Simulation summary

compound & space group & system & functional & remark & result & experiment \\
\hline
MnAlSiO5 & Pnnm, no. 58 & - & PBEsol+DMFT at 600 K with no U on the anions & - & photon energy at which an insulator's absorption reaches 5 per μm by DMFT 4.6 eV; absorption coefficient at 633 nm by DMFT 0.0 per μm; reflectance at 633 nm by DMFT 9 %; gap of the paramagnet in DMFT's optics 2.3 eV; solar absorptance of an insulator's 200 nm film by DMFT 11 % & - \\
SnTe & Pnma, no. 62 & - & r²SCAN, on the structure from r²SCAN+rVV10 & - & electronic permittivity in r2SCAN 20.20 & SnTe (Fm-3m): electronic permittivity = 45 \\
Y3As2Se & Immm & - & r²SCAN & - & density 5.62 g/cm³; energy above competing phases -7 meV/atom; cohesive energy 5.39 eV/atom; states at Fermi level 0.26 per eV per atom & - \\
chalcopyrite ZnSiAs2 & I-42d, no. 122 & - & HSE06 & - & computed least direct gap 1.79 eV; computed band gap with spin-orbit coupling 1.72 eV; density 4.66 g/cm³; energy above competing phases -92 meV/atom & smallest direct gap = 2.13 eV (chalcopyrite, 298 K), band gap = 1.7 eV (chalcopyrite, 298 K), density = 4.69 g/cm³ (chalcopyrite, pycnometric) \\
lacunar spinel GaNb4Se8 & - & - & r²SCAN & - & density 6.17 g/cm³; energy above competing phases 10 meV/atom; cohesive energy 4.72 eV/atom; states at Fermi level 0.57 per eV per atom & - \\
ordered Mg0.4Cd0.2Zn0.4S & Imm2, no. 44 & - & an optimally tuned hybrid (PBE-based) & - & tuned share of exact exchange at short range 29.7 %; spread of the Wannier function that it's tuned on 2.77 Å² & - \\
Fe2WO6 & P4_2/mnm, no. 136 & - & r²SCAN+U, with HSE06's ε∞ & - & highest vibration at Γ, with the longitudinal shift 851 cm⁻¹ & - \\
Hf2VFeAl2 & Amm2 & - & r²SCAN & - & bulk modulus 128 GPa & - \\
Y2SiSe(105) surface & I4_1/amd, no. 141 & - & r²SCAN & - & surface energy 0.99 J/m2 & - \\
Mn2FeAl3 & C2/m & (11-2) surface & r²SCAN & - & work function 4.63 eV & - \\
ZnNiGe2O6 & C2/c, no. 15 & temperature: 300, mass of: Zn, mass: 24.3 & Boltzmann equation in the hybrid HSE06, with Zn's mass set to 24.3 & without scattering by spins & lattice thermal conductivity along b at 300 K by the Boltzmann equation in HSE06, with one element's mass changed 5.88 W/(m K); lattice thermal conductivity along c at 300 K by the Boltzmann equation in HSE06, with one element's mass changed 9.60 W/(m K) & - \\
CaCuSn & Imm2 & - & r²SCAN & - & bulk modulus 61 GPa & - \\
orthorhombic ZnSnN2 & Pna2_1, no. 33 & - & r²SCAN & - & lattice thermal conductivity along a at 300 K by the Boltzmann equation in r2SCAN 43.50 W/(m K); lattice thermal conductivity along b at 300 K by the Boltzmann equation in r2SCAN 43.67 W/(m K); lattice thermal conductivity along c at 300 K by the Boltzmann equation in r2SCAN 45.56 W/(m K); free path beyond which half of the heat is carried at 300 K by the Boltzmann equation in r2SCAN 255.9 nm; mean lattice thermal conductivity with one isotope of each element at 300 K by the Boltzmann equation in r2SCAN 51.69 W/(m K); share of the heat-carrying phonons' scattering that is by four-phonon collisions at 300 K by the Boltzmann equation in r2SCAN 5.7 % & - \\
Zr2ZnN & P6_3/mmc, no. 194 & - & r²SCAN & - & shear modulus 81 GPa; Young's modulus 203 GPa & - \\
In3Se4 & Fd-3m & - & r²SCAN+rVV10 & - & bulk modulus 56 GPa & - \\
Cu9In11Se20 & I-4, no. 82 & - & r²SCAN+rVV10 & - & magnetic moment 0.00 μB/atom & - \\
Hf4N & Pm-3m, no. 221 & - & the Boltzmann equation for a metal (r²SCAN, scaled by Ziman's formula, with PBEsol's spin-orbit correction) & - & phonon-limited resistivity at 77 K by Ziman's formula in r2SCAN, with any correction for spin-orbit coupling 6.34 μΩ cm & - \\
rock-salt PbPo & - & - & HSE06 & - & computed least direct gap 0.65 eV & - \\
ordered CuIn0.5Ga0.5O2 & P-3m1, no. 164 & - & r²SCAN & - & magnetic moment 0.00 μB/atom & - \\
Ca2ZnGe2O7 & P-42_1m, no. 113 & - & r²SCAN & - & volume 13.6 Å³/atom & volume = 13.66 Å³/atom (diffraction) \\
CsPbLaF6(10-10) surface & P3, no. 143 & - & r²SCAN & - & surface energy 0.44 J/m2 & - \\
rhombohedral GdCr3(BO3)4(01-12) surface & - & - & r²SCAN+U & - & surface energy 1.43 J/m2 & - \\
ordered Mg0.5Zn0.5Te & P-4m2, no. 115 & - & derived from AMSET without the carriers' screening of phonons (r²SCAN's bands fitted to HSE06's, with spin-orbit coupling), and from the phonons' Boltzmann equation (r²SCAN) & - & peak figure of merit with electrons at 600 K for the lattice scaled from 300 K 0.053 & - \\
MgCd2Se3(100) surface & Imm2, no. 44 & - & r²SCAN & - & surface energy 0.43 J/m2 & - \\
CaGe(BO3)2(01-12) surface & R-3, no. 148 & - & r²SCAN & - & surface energy 1.06 J/m2 & - \\
SmPd2Ga3 & P6/mmm & - & r²SCAN & 4f moments left out & magnetic moment 0.00 μB/atom & - \\
Ti2C & R-3m, no. 166 & spin-orbit: if heavy & isotropic Eliashberg theory in r²SCAN & - & superconducting temperature by isotropic Eliashberg theory 0.5 K & - \\
Sr3Ag2O5 & Immm, no. 71 & - & Boltzmann equation in r²SCAN & without scattering by electrons or spins & ratio of the best direction's lattice thermal conductivity to the worst's at 300 K by the Boltzmann equation in r2SCAN 1.56; lattice thermal conductivity in r2SCAN at 300 K in the worst direction 2.95 W/(m K); mean lattice thermal conductivity at 300 K by the Boltzmann equation in r2SCAN 3.65 W/(m K) & - \\
ZrCuSn & Pnma, no. 62 & - & r²SCAN & - & resistivity at 300 K 32.0 μΩ cm & - \\
GaCl2 & Pnna, no. 52 & - & r²SCAN's bands fitted to HSE06's (with spin-orbit coupling) & - & band gap of the bands used, in HSE06 with spin-orbit coupling 4.81 eV & - \\
ScGe2 & Cmcm & - & r²SCAN & - & least Grüneisen parameter of a zone-centre line above 50 cm⁻¹ 0.99; highest zone-centre line's Grüneisen parameter 1.46; highest zone-centre line's slope with pressure 4.75 cm⁻¹ per GPa; highest vibration at Γ, without the longitudinal shift 270 cm⁻¹; highest Raman-active line's slope with pressure 4.75 cm⁻¹ per GPa; bulk modulus under hydrostatic pressure 83 GPa & - \\
Y9Al5S21 & R3, no. 146 & - & r²SCAN & - & largest coupling of a longitudinal thickness vibration 4.9 %; largest longitudinal piezoelectric strain coefficient 11.2 pC/N; largest longitudinal piezoelectric stress coefficient 0.86 C/m²; largest transverse coefficient e31,f of a clamped film 0.39 C/m²; largest longitudinal piezoelectric voltage coefficient 76.2 mV m/N; largest harvesting figure e31,f²/ε 1.1 GPa & - \\